Calculated properties

shandite-type Ni3Pb2Se2 (#166), +1.5% biaxial strain in the (10-10) plane
functional: PW91
volume: 19.7 Å³/atom
experimental value: unstrained Ni3Pb2Se2 (R-3m): volume 18.59 Å³/atom (diffraction)

ordered Sc0.5In0.5N (#166)
functional: GGA-PBEsol
lattice constant a: 3.234 Å
lattice constant c: 31.38 Å
density: 6.584 g/cm³
mean distance to the nearest neighbour: 2.266 Å

MnFe2Ni5 (#21), +1% biaxial strain in the (001) plane
functional: MEAM (force field)
energy relative to the unstrained cell: 2.212 meV/atom
mean in-plane stress, positive in tension: 3.073 GPa

L12 Fe3Pt (#221), -1% biaxial strain in the (001) plane
functional: CHGNet 0.3.0 (machine-learned potential)
volume: 13.0 Å³/atom
experimental value: unstrained Fe3Pt (Pm-3m): volume 14.49 Å³/atom (diffraction)